{"compound": "CoCuAl2", "space_group": "Cmme", "system": "+3% biaxial strain in the (001) plane", "method": "PET-OMAD-S (machine-learned potential)", "volume [Å³/atom]": 12.7}
{"compound": "hcp Cu", "method": "EAM (force field)", "volume [Å³/atom]": 12.0, "expt.": "Cu (Fm-3m): volume 11.81 Å³/atom (diffraction)"}
{"compound": "LaTa3O9", "space_group": "C2/m", "system": "+1% uniaxial strain along [010]", "method": "SevenNet-0 (machine-learned potential)", "volume [Å³/atom]": 14.5, "expt.": "unstrained LaTa3O9 (Pnma): volume 12.11 Å³/atom (diffraction)"}
{"compound": "tetragonal NaMnAs", "space_group": "P4/nmm", "system": "(110)-plane biaxial strain: +1.2%", "method": "DFT-LDA", "volume [Å³/atom]": 18.5, "expt.": "unstrained NaMnAs (P4/nmm): volume 20.87 Å³/atom (diffraction)"}
{"compound": "WSiGe", "space_group": "P3212", "system": "-0.75% uniaxial strain along [0001]", "method": "DFT (PBEsol)", "volume [Å³/atom]": 14.1}
{"compound": "orthorhombic Sr2Ca2As2O", "space_group": "Cmm2", "system": "(100)-plane biaxial strain: +1%", "method": "PET-OMAD-S (machine-learned potential)", "volume [Å³/atom]": 24.8}
{"compound": "trigonal MgZnO2", "space_group": "P3m1", "system": "(0001)-plane biaxial strain: +0.8%", "method": "PET-OMat-S+D3(BJ) (machine-learned potential)", "volume [Å³/atom]": 12.1}
{"compound": "rhombohedral LiBiO3", "space_group": "R-3c", "system": "at 7.5 gigapascals", "method": "r2SCAN meta-GGA", "volume [Å³/atom]": 11.2}
{"compound": "tetragonal Lu2ScAlO6", "space_group": "I4/m", "system": "at 3 gigapascals", "method": "SevenNet-0 (machine-learned potential)", "volume [Å³/atom]": 10.9}
{"compound": "monoclinic SnSi3C2Ge2", "space_group": "Cm", "system": "under uniaxial strain of -1% in the [100] direction", "method": "PET-OMat-S (machine-learned potential)", "volume [Å³/atom]": 16.9}
{"compound": "orthorhombic Ta2NbW3", "space_group": "Cmmm", "system": "(001)-plane biaxial strain: -1%", "method": "PET-OMAD-S (machine-learned potential)", "volume [Å³/atom]": 16.4}
{"compound": "trigonal WSSe", "space_group": "P-3m1", "system": "P-3m1 chemical order, 15% hetero-pairs", "method": "rev-vdW-DF2", "volume [Å³/atom]": 19.3}
{"compound": "trigonal MoSeTe", "space_group": "P3m1", "system": "P3m1 chemical order, 7% hetero-pairs", "method": "rev-vdW-DF2", "volume [Å³/atom]": 23.0}
{"compound": "cubic Cu2O", "space_group": "Pn-3m", "method": "RPBE+D3", "volume [Å³/atom]": 13.6, "expt.": "volume 12.96 Å³/atom (diffraction)"}
{"compound": "monoclinic AgMnBO3", "space_group": "C2/c", "method": "PBE+U", "volume [Å³/atom]": 12.2}
{"compound": "rhombohedral Al4NPAs2", "space_group": "R3m", "method": "GFN1-xTB (tight binding)", "volume [Å³/atom]": 19.3}
{"compound": "orthorhombic ZrVSiGe", "space_group": "Pmm2", "method": "PET-OMat-S (machine-learned potential)", "volume [Å³/atom]": 16.5}
{"compound": "orthorhombic BeIBr", "space_group": "Ima2", "system": "(001)-plane biaxial strain: -3.6%", "method": "PET-MAD-S 1.6+D3(BJ) (machine-learned potential)", "volume [Å³/atom]": 29.3}
{"compound": "monoclinic RuCoNi", "space_group": "C2/m", "system": "under uniaxial strain of -1.5% in the [010] direction", "method": "r2SCAN meta-GGA", "volume [Å³/atom]": 11.8}
{"compound": "cubic InC", "space_group": "Fm-3m", "method": "DFT (PBEsol)", "volume [Å³/atom]": 13.5}
{"compound": "trigonal SnHf3O8", "space_group": "P3m1", "method": "DFT-LDA", "volume [Å³/atom]": 29.0}
{"compound": "tetragonal Y2ScAlO6", "space_group": "I4/m", "system": "at 4 gigapascals", "method": "PET-OMAD-S (machine-learned potential)", "volume [Å³/atom]": 10.8}
{"compound": "rhombohedral GaAlP2", "space_group": "R3m", "system": "(0001)-plane biaxial strain: +3%", "method": "GFN1-xTB (tight binding)", "volume [Å³/atom]": 22.9}
{"compound": "Rb5Cl4I", "space_group": "P4/mmm", "method": "DFT (PBE)", "volume [Å³/atom]": 39.8}